gamma0-Li2MgSiO4: theory against experiment

Volume: calculated: DFT (r2SCAN) 10.42 Å³/atom | measured: 10.51 Å³/atom (diffraction)